DFT results

HISS gives Ti3SbO2 [P-3m1] (at 6 GPa) an average volume per atom of 12 Å³ per atom. TM gives trigonal Ir1 K1 S2 [P-3m1] an average volume per atom of 20 Å³ per atom. DFT-PBEsol predicts that tetragonal Lu1 P5 Y4 [I4/m] (+3% (001) biaxial strain) has an average volume per atom of 23 Å³ per atom. MACE-MPA-0 (machine-learned potential) gives monoclinic Ge1 Si5 [P2/c] (+3% (001) biaxial strain) an average volume per atom of 21 Å³ per atom. When Cl1 Li1 O2 (P42/ncm) is measured, the volume is 14.35 Å³/atom (293 K, diffraction). MACE-MPA-0+D3(BJ) (machine-learned potential) predicts that orthorhombic Cl1 Li1 O2 [Cmcm] has an average volume per atom of 14 Å³ per atom. When Cs1 Ga1 Te2 (C2/c) is measured, the volume is 38.40 Å³/atom (diffraction). DFT-HSE06 gives orthorhombic Cs1 Ga1 Te2 [Ama2] (remark: doubtful: two programs disagree under PBEsol) an average volume per atom of 48 Å³ per atom. Experiment gives SO2 (Aea2) a volume of 18.45 Å³/atom (143 K, diffraction). HSE06+D3 gives SO2 [P42/mbc] an average volume per atom of 14 Å³ per atom. PET-MAD-S 1.6 (machine-learned potential) predicts that cubic S4 Sn1 Sr3 [Pm-3m] has an average volume per atom of 27 Å³ per atom. DFT-PBEsol predicts that tetragonal Pd1 Pt1 Si2 [P4mm] ([100] axis strained uniaxially by +1%) has an average volume per atom of 14 Å³ per atom. Measurements on ZnS (P63mc) find a volume of 19.81 Å³/atom (diffraction). DFT-PBEsol predicts that wurtzite ZnS (wurtzite-type initial configuration) has an average volume per atom of 19 Å³ per atom. In experiments on BaFe4O7 (P63/m), the volume is 13.27 Å³/atom (diffraction). DFT-HSE06 predicts that BaFe4O7 [P63/m] (remark: not the ground state) has an average volume per atom of 13 Å³ per atom. As measured, CaTiN2 (Pmmn) has a volume of 13.41 Å³/atom (293 K, diffraction). DFT-HSE06 predicts that CaTiN2 [I41/amd] has an average volume per atom of 12 Å³ per atom. DFT-r2SCAN gives GaAlP2 [P-4m2] (at 2 GPa) an average volume per atom of 20 Å³ per atom. DFT-PBEsol gives trigonal Ba1 O9 Sr2 Ti3 [P-3m1] ([11-20] axis strained uniaxially by +1.6%) an average volume per atom of 12 Å³ per atom. SevenNet-l3i5 (machine-learned potential) predicts that rhombohedral Ga1 Mg2 O6 Pd1 [R3] has an average volume per atom of 11 Å³ per atom. DFT-r2SCAN predicts that tetragonal Mg8 S3 Se4 Te1 [P4/mmm] has an average volume per atom of 20 Å³ per atom. DFT-r2SCAN gives hexagonal Al1 Ir1 Lu1 [P-62m] (-2.4% (0001) biaxial strain) an average volume per atom of 18 Å³ per atom. MACE-MPA-0 (machine-learned potential) predicts that monoclinic Co2 Ni3 [C2/m] has an average volume per atom of 11 Å³ per atom. TM gives ThCu2As2 [P-3m1] an average volume per atom of 19 Å³ per atom. In experiments on TaC (Fm-3m), the volume is 11.04 Å³/atom (diffraction). MACE-MPA-0 (machine-learned potential) predicts that rock-salt TaC [Fm-3m] has an average volume per atom of 11 Å³ per atom. MS1 gives tetragonal La1 O2 [I41/amd] an average volume per atom of 21 Å³ per atom. HSE06+D3 gives monoclinic Br6 Ca1 Sr2 [C2/m] an average volume per atom of 35 Å³ per atom. DFT-PBEsol predicts that monoclinic B3 Ga2 N5 [Cm] (+1.5% (010) biaxial strain) has an average volume per atom of 8 Å³ per atom. GAM gives orthorhombic ordered InP0.6Sb0.4 [Imm2] (+4.5% (001) biaxial strain) an average volume per atom of 32 Å³ per atom.